First-principles data

## FeCl₄ (iron tetrachloride) [#65], neutral point defect Vac_Fe, 40 atoms per supercell
HSE06 results
calculated maximum bandgap in the neighbourhood of the Fermi energy: 0.462 eV
calculated electronic gap between occupied and empty levels: 0.462 eV
total magnetic moment per cell: 4 μB
largest atomic spin magnetic moment: 3.542 μB

## 2H-tungsten diselenide
HSE06+D3(BJ) results
calculated maximum bandgap in the neighbourhood of the Fermi energy: 1.464 eV
calculated electronic gap between occupied and empty levels: 1.464 eV
experimental value: band gap = 1.2 eV (n-type)

## GaSeS [P1]
HSE06 results
calculated maximum bandgap in the neighbourhood of the Fermi energy: 1.780 eV
calculated electronic gap between occupied and empty levels: 1.780 eV

## SnGe2Si13 [P-42m]
GW (G₀W₀@PBEsol) results
calculated maximum bandgap in the neighbourhood of the Fermi energy: 0.720 eV
calculated electronic gap between occupied and empty levels: 0.720 eV

## Se₂TeZn₃ [#9], point defect As_Te, 25% As substitution
r²SCAN+SOC results
calculated maximum bandgap in the neighbourhood of the Fermi energy: 1.533 eV
calculated electronic gap between occupied and empty levels: 0.000 eV

## Cs3IrO4 [I4/mmm]
HISS results
remark: doubtful
calculated maximum bandgap in the neighbourhood of the Fermi energy: 2.366 eV

## Sr2CaMoO6 [P21/c], Ag substituting for Ca, 1 in 4
HSE06 results
remark: doubtful
calculated maximum bandgap in the neighbourhood of the Fermi energy: 1.263 eV
experimental value: undoped Sr2CaMoO6 (P21/c): band gap = 2.7 eV (powder, diffuse reflectance)

## KTl2Br3 [C2/m], Cl substituting for Br (site 2 of 2), 1 in 15
N12-SX results
calculated maximum bandgap in the neighbourhood of the Fermi energy: 3.810 eV
calculated electronic gap between occupied and empty levels: 3.810 eV

## InAl3N4 [P21], Si substituting for N (site 1 of 4), 1 in 16
HSE06 results
calculated maximum bandgap in the neighbourhood of the Fermi energy: 1.099 eV
calculated electronic gap between occupied and empty levels: 1.073 eV
total magnetic moment per cell: 1 μB
largest atomic spin magnetic moment: 0.282 μB

## HfPtS₆Ti [#156], neutral point defect S_Pt, 36 atoms per supercell
DD-RSH-CAM results
remark: doubtful
calculated maximum bandgap in the neighbourhood of the Fermi energy: 0.570 eV

## LiZrRhSn [F-43m], neutral Li-on-Zr antisite, 32-atom cell
HSE06 results
calculated maximum bandgap in the neighbourhood of the Fermi energy: 1.431 eV
calculated electronic gap between occupied and empty levels: 0.000 eV

## PoI₄ (polonium tetraiodide) [#15]
HSE06+D3(BJ) results
calculated maximum bandgap in the neighbourhood of the Fermi energy: 2.317 eV
calculated electronic gap between occupied and empty levels: 2.317 eV

## Cl₂Li [#2], neutral point defect Cl_Li, 24 atoms per supercell
PBE0 results
calculated maximum bandgap in the neighbourhood of the Fermi energy: 3.872 eV
calculated electronic gap between occupied and empty levels: 3.872 eV

## K3AuSn4 [Pmmn], Bi substituting for Sn (site 2 of 2), 1 in 16
HSE06 results
remark: doubtful
calculated maximum bandgap in the neighbourhood of the Fermi energy: 0.379 eV

## AuCoNa₂O₄ [#38]
r²SCAN+rVV10 results
remark: not the ground state
calculated maximum bandgap in the neighbourhood of the Fermi energy: 1.169 eV
calculated electronic gap between occupied and empty levels: 1.169 eV

## alpha-cristobalite germania [#92], point defect P_O, substitution level 1/16
revPBE0 results
calculated maximum bandgap in the neighbourhood of the Fermi energy: 3.621 eV
calculated electronic gap between occupied and empty levels: 3.621 eV
total magnetic moment per cell: 1 μB
largest atomic spin magnetic moment: 0.492 μB
experimental value: undoped GeO2 (rutile, P42/mnm): band gap = 4.68 eV (10 K, optical absorption)

## fergusonite lutetium niobate, point defect Cd_Lu, substitution level 1/4
GGA-PBEsol results
remark: doubtful: the moment doesn't fit the electron count, so bands are partly filled on this k-mesh
calculated maximum bandgap in the neighbourhood of the Fermi energy: 3.412 eV
calculated electronic gap between occupied and empty levels: 0.000 eV

## Mg₂NaP₂Rb [#99]
HSE06 results
calculated maximum bandgap in the neighbourhood of the Fermi energy: 1.914 eV
calculated electronic gap between occupied and empty levels: 1.914 eV

## Ba₃SiO₅ (tribarium silicate) [#140], point defect Br_O (next to 6 Ba), substitution level 1/20
rVV10 results
calculated maximum bandgap in the neighbourhood of the Fermi energy: 3.862 eV
calculated electronic gap between occupied and empty levels: 0.000 eV

## Bi₂CsMg₂Rb [#99]
HSE06 results
calculated maximum bandgap in the neighbourhood of the Fermi energy: 0.934 eV
calculated electronic gap between occupied and empty levels: 0.934 eV

## KAs4O6Br [P6/mmm], neutral Cu interstitial, 36-atom cell
HSE06 results
remark: doubtful: a missing or small moment may come from starting with too little spin, or none
calculated maximum bandgap in the neighbourhood of the Fermi energy: 2.916 eV
calculated electronic gap between occupied and empty levels: 0.000 eV

## H₄INaO₂ [#2], point defect Te_I, substitution level 1/6
optB86b-vdW results
calculated maximum bandgap in the neighbourhood of the Fermi energy: 2.373 eV
calculated electronic gap between occupied and empty levels: 0.303 eV

## Ga₂HgSe₃Te [#1], point defect Ag_Hg, substitution level 1/5
DD-r²SCANH results
calculated maximum bandgap in the neighbourhood of the Fermi energy: 1.259 eV
calculated electronic gap between occupied and empty levels: 0.341 eV
total magnetic moment per cell: 1 μB
largest atomic spin magnetic moment: 0.281 μB

## CdZnS2 [P-4m2], neutral S interstitial, 32-atom cell
GW (G₀W₀@PBEsol) results
calculated maximum bandgap in the neighbourhood of the Fermi energy: 1.914 eV
calculated electronic gap between occupied and empty levels: 1.914 eV

## GeO₆PbTe [#149], point defect S_Te, substitution level 1/6
HSE06 results
calculated maximum bandgap in the neighbourhood of the Fermi energy: 3.540 eV
calculated electronic gap between occupied and empty levels: 3.540 eV

## GeSi5 [P2/c], neutral Si-on-Ge antisite, 48-atom cell
BEEF-vdW results
calculated maximum bandgap in the neighbourhood of the Fermi energy: 0.730 eV
calculated electronic gap between occupied and empty levels: 0.730 eV

## AlAs₆Ga₂In₃ [#6], point defect Er_Al, substitution level 1/4
HSE06+SOC results
calculated maximum bandgap in the neighbourhood of the Fermi energy: 1.120 eV
calculated electronic gap between occupied and empty levels: 0.595 eV

## wurtz-stannite CdCu₂S₄Si
M05 results
calculated maximum bandgap in the neighbourhood of the Fermi energy: 3.296 eV
calculated electronic gap between occupied and empty levels: 3.296 eV
experimental value: band gap = 2.45 eV (orthorhombic)

## Ag2Ga2STe3 [C2], neutral Ga vacancy, 32-atom cell
r²SCAN results
calculated maximum bandgap in the neighbourhood of the Fermi energy: 0.916 eV
calculated electronic gap between occupied and empty levels: 0.000 eV

## AlN [Fm-3m], Ge substituting for N, 1 in 27
B1WC results
calculated maximum bandgap in the neighbourhood of the Fermi energy: 2.713 eV
calculated electronic gap between occupied and empty levels: 0.000 eV
total magnetic moment per cell: 1 μB
largest atomic spin magnetic moment: 0.311 μB
experimental value: undoped AlN (phase not stated): band gap = 6.2 eV (298 K, second group's measurement, ±0.1 eV, optical absorption)

## AgBC₄N₄ (silver tetracyanoborate) [#215]
DD-r²SCANH results
calculated maximum bandgap in the neighbourhood of the Fermi energy: 8.172 eV
calculated electronic gap between occupied and empty levels: 8.172 eV

## I₄Ra [#2], point defect S_I (site 2 of 4), substitution level 1/24
sX-LDA results
calculated maximum bandgap in the neighbourhood of the Fermi energy: 1.095 eV
calculated electronic gap between occupied and empty levels: 0.800 eV
total magnetic moment per cell: 1 μB
largest atomic spin magnetic moment: 0.346 μB